Simulation summary

Compound	Symmetry	System	Functional	Remark	Result	experiment
CaCrCoC₂ (calcium chromium cobalt carbide)	I-4m2, no. 119	spins parallel	rVV10	doubtful	largest spin moment on one atom 0.360 μB	-
AmO2	Fm-3m	-	HSE12	-	magnetic moment 1.67 μB per atom	-
Ti6GaSn	Pmm2	-	PBEsol	-	formation energy -0.33 eV per atom	-
TiRh₄Zn₂Ge (titanium rhodium zinc germanide)	P4/mmm, no. 123	P4/mmm order with 100% unlike pairs	HSE06	-	calculated band gap 0.00 eV	-
Mn2AlPt	P4/mmm	-	r2SCAN	not the ground state	elastic constant C12 143.4 GPa; elastic constant C13 102.2 GPa; elastic constant C33 240.1 GPa; elastic constant C44 109.5 GPa; largest spin moment on one atom 3.797 μB; Poisson's ratio (Hill average) 0.284	-
Hf2Mn	I4/mmm	on the lattice of Ta2Mn	AM05	-	calculated band gap 0.00 eV	-
Fe-Mn-Al compound FeMnAl₂	P4/mmm, no. 123	-	WC	-	density of states within about 0.2 eV of the Fermi level 0.790 states/eV per atom; mean Fermi velocity 2.728 10⁵ m/s; spin polarisation near the Fermi level -53.69 %; largest spin moment on one atom 2.187 μB	-
Nb₄AgAlC₂ (niobium silver aluminum carbide)	P-6m2, no. 187	-	PET-OMat-S (machine-learned potential)	-	volume 15.1 Å³ per atom	-
Hf4TiTa	Amm2	-	PET-OMat-S (machine-learned potential)	without LO-TO splitting	highest zone-center phonon 159 cm⁻¹	-
Ba-Ni-Ga compound BaNi₂Ga₅	Immm, no. 71	-	r2SCAN	-	density of states within about 0.2 eV of the Fermi level 0.311 states/eV per atom	-
Ca2CdPt4Ge3	P-4m2	-	HSE06	-	volume 19.5 Å³ per atom	-
Ir3Al	I4/mcm	-	PET-MAD-S 1.6 (machine-learned potential)	-	volume 14.0 Å³ per atom	-
SrCu₂GeSe₄	P3₂21, no. 154	on the lattice of SrCu2GeS4	r2SCAN	-	onset of strong absorption (10 per μm) 2.048 eV; reflectance at 589 nm 33.91 %; refractive index at 589 nm 3.691; extinction coefficient at 589 nm 0.577; refractive index at 193 nm 2.135; extinction coefficient at 193 nm 1.792	-
CB₄Cl₆O	R3m, no. 160	at 0.5 GPa	HSE06+D3	doubtful: the result may have an error that comes from the set-up or the analysis	electron effective mass 2.19 electron masses	-
LuNi₂Ge₂ (lutetium nickel germanide)	I4/mmm, no. 139	on the lattice of UNi2Ge2	PBEsol+DMFT	-	largest lasting moment of a d shell in the paramagnet 0.072 μB; largest instantaneous moment of a d shell 0.983 μB; mass enhancement of the quasiparticles 1.201	-
AgSnTlS₃ (silver tin thallium sulfide)	Cmcm, no. 63	+1.6% biaxial strain in the (001) plane	HSE06	-	calculated band gap 0.99 eV	-
LiAgBa₂Te₂F₂	P-4m2, no. 115	-	r2SCAN	-	calculated smallest direct gap 2.505 eV	-
V-Mo-Ni compound V₂MoNi	P4/mmm, no. 123	at 6 GPa	PBEsol	-	density of states within about 0.2 eV of the Fermi level 1.234 states/eV per atom; mean Fermi velocity 2.510 10⁵ m/s	-
magnesium boron nitride	P4/mmm, no. 123	+1.5% uniaxial strain along [001], other dimensions held	vdW-DF2	-	calculated smallest direct gap 0.668 eV	-
Ta-Cr-Mo compound TaCr₂Mo₈	C2/m, no. 12	-	PBEsol	-	bulk modulus 269 GPa	-
TbAgS₂ (terbium silver sulfide)	R-3m, no. 166	-	r2SCAN	-	volume 21.4 Å³ per atom	-
Ba2SnTe3	P-3m1	-	PBEsol	-	lowest optical phonon at the zone centre (negative if imaginary) 39.69 cm⁻¹	-
LaCu₂AsP	Fmm2, no. 42	-	r2SCAN	-	density of states within about 0.4 eV of the Fermi level 0.362 states/eV per atom; energy relative to the Cmcm order -1.172 meV/atom	-
body-centered cubic niobium	-	-	HSE06	-	density of states within about 0.2 eV of the Fermi level 1.255 states/eV per atom; mean Fermi velocity 6.682 10⁵ m/s	-
Ag-Cu compound AgCu	P4/mmm, no. 123	-2.25% uniaxial strain along [110]	EAM (force field)	-	energy relative to the unstrained cell 1.355 meV/atom; uniaxial stress, positive in tension -1.250 GPa	-
ordered Rb₁.₅K₀.₅ZnPb	Pm, no. 6	-0.75% biaxial strain in the (001) plane	PET-OMAD-S (machine-learned potential)	-	energy relative to the unstrained cell 0.219 meV/atom; mean in-plane stress, positive in tension -0.116 GPa	-
C4H4TlI3N2	P-1	-	r²SCAN+D3(BJ)	doubtful	hole mass (harmonic mean over directions) 2.954 m_e	-
YPd4Cu2In	R-3m	-	HSE06	doubtful: it includes the strain energy of another functional's geometry	formation energy -0.65 eV per atom	-
Sc₄As₂SbSe	P2/m, no. 10	+1.2% biaxial strain in the (001) plane	PET-OMat-S (machine-learned potential)	-	volume 22.2 Å³ per atom	-
Cs₂CuTe₂ (cesium copper telluride)	C2/m, no. 12	-	vdW-DF	-	density of states within about 0.2 eV of the Fermi level 0.443 states/eV per atom	-
Nb-V-Rh compound Nb₄VRh₅	P4/mmm, no. 123	+1.5% biaxial strain in the (001) plane	r2SCAN	-	density of states within about 0.2 eV of the Fermi level 0.912 states/eV per atom; mean in-plane stress, positive in tension 5.024 GPa	-
AgBi2S3Cl	P21/m	+2% biaxial strain in the (001) plane	PBEsol	-	volume 22.9 Å³ per atom	unstrained AgBi2S3Cl (P21/m): volume 23.39 Å³/atom (diffraction)